| formula | symmetry | case | measured | method | result |
|---|---|---|---|---|---|
| Ge2BiGaTe5 | P3m1 | -1.5% biaxial strain in the (0001) plane | - | rev-vdW-DF2 | strain component in the direction normal to (0001) 1.410 % |
| AuCoMoTi | P4mm, #99 | +0.8% (001) biaxial strain | - | PET-OMAD-S (machine-learned potential) | E(ε) − E(0) 1.799 meV/atom; mean in-plane stress (negative in compression) 2.509 GPa |
| LaLuO3 | P21/m | - | - | PW91 | m_e* 1.40 m0 |
| Ni₅Pd₃ | I4/mmm, #139 | - | - | MEAM (force field) | wavenumber of the lowest-lying optical phonon at the Brillouin zone centre (negative if imaginary) 101.8 1/cm |
| AlB3N4 | Pmm2 | - | - | rev-vdW-DF2 | cell volume per atom 10.0 Å^3/atom |
| O₂PbSSn | P4/mmm, #123 | - | - | GGA-PBEsol | G_VRH 57.26 GPa; VRH-averaged elastic modulus E 144.6 GPa; elastic stiffness coefficient c11 236.7 GPa; elastic stiffness coefficient c12 84.22 GPa; elastic stiffness coefficient c13 32.39 GPa; elastic stiffness coefficient c33 167.9 GPa |
| Fe3AuZn2 | P-3m1 | - | - | SevenNet-l3i5 (machine-learned potential) | formation energy 0.02 eV per atom |
| B₅InN₆ | P-62m, #189 | - | - | PET-OMat-S+D3(BJ) (machine-learned potential) | K_0 150 GPa |
| MgCdS2 | R-3m | - | - | GGA-PBE | lattice parameter a 3.797 Å; unit-cell parameter c 18.61 Å; theoretical density 4.305 g cm⁻³; nearest-neighbor distance averaged over all atoms 2.662 Å; smallest first-neighbour distance of cadmium 2.736 Å; maximum first-shell bond length around cadmium 2.736 Å |
| bcc magnesium | - | - | Mg (P63/mmc): volume = 23.79 Å³/atom (diffraction) | EAM (force field) | cell volume per atom 22.6 Å^3/atom |
| LaO₆Sc₃ | R3, #146 | - | - | RPBE | G_VRH 65.91 GPa; VRH-averaged elastic modulus E 170.3 GPa; elastic stiffness coefficient c11 258.7 GPa; elastic stiffness coefficient c12 115.6 GPa; elastic stiffness coefficient c13 79.73 GPa |
| Se₃TaTeW | P3m1, #156 | uniaxial [1-100] strain of +2% | - | LDA | near-Fermi-level density of states (DOS, window half-width ≈ 0.2 eV) 0.574 states/eV per atom |
| OSTi₂ | Imm2, #44 | uniaxial [100] strain of +1% | - | GGA-PBEsol | cell volume per atom 12.2 Å^3/atom |
| WC-type molybdenum phosphide | - | -1.5% (0001) biaxial strain, out-of-plane dimension fixed | - | PBE+D2 | near-Fermi-level density of states (DOS, window half-width ≈ 0.2 eV) 0.368 states/eV per atom; Fermi velocity averaged over the Fermi surface 6.512 10⁵ m/s; E(ε) − E(0) 9.914 meV/atom; mean in-plane stress (negative in compression) -7.679 GPa |
| Ba3ZrSn2O9 | P4/mmm | - | - | HSE06@PBE | theoretical energy gap 3.11 eV |
| L12 MnPt₃ | Pm-3m, #221 | - | volume = 14.83 Å³/atom (diffraction) | LDA | cell volume per atom 14.1 Å^3/atom |
| YSc2N3 | P-3m1 | +1% biaxial strain in the (10-10) plane | - | GGA-PBEsol | near-Fermi-level density of states (DOS, window half-width ≈ 0.2 eV) 0.028 states/eV per atom; E(ε) − E(0) 3.146 meV/atom; mean in-plane stress (negative in compression) 4.237 GPa |
| MgZn4O5 | I-4m2 | -3% biaxial strain in the (100) plane | - | GGA-PBE | cell volume per atom 11.9 Å^3/atom |
| BrCl₃Rb₄ | Pmmm, #47 | - | - | LDA | theoretical density 3.877 g cm⁻³; nearest-neighbor distance averaged over all atoms 3.286 Å; lattice parameter a 3.840 Å; b-axis lattice constant 5.437 Å; unit-cell parameter c 10.84 Å; mean distance between the Rb site and its first-shell neighbors 3.465 Å |
| As₅Ga₄In | Imm2, #44 | +2% (001) biaxial strain | - | PET-OMat-S+D3(BJ) (machine-learned potential) | E(ε) − E(0) 5.246 meV/atom; mean in-plane stress (negative in compression) 1.740 GPa |
| B₆C₆LaSc | R3m, #160 | - | - | MACE-MPA-0 (machine-learned potential) | cell volume per atom 9.6 Å^3/atom |
| Mo₃S₆Se₂Ta | P3m1, #156 | -3% (0001) biaxial strain | - | PBE+D3(BJ) | cell volume per atom 17.3 Å^3/atom |
| AsBrCoZn | R3m, #160 | - | - | GGA-PBEsol | lattice parameter a 3.498 Å; unit-cell parameter c 22.11 Å; theoretical density 5.936 g cm⁻³; nearest-neighbor distance averaged over all atoms 2.313 Å; smallest first-neighbour distance of bromine 2.374 Å; maximum first-shell bond length around bromine 2.593 Å |
| Pb₄SSe₃ | Pmmm, #47 | - | - | GGA-PBE | G_VRH 27.91 GPa; VRH-averaged elastic modulus E 70.22 GPa |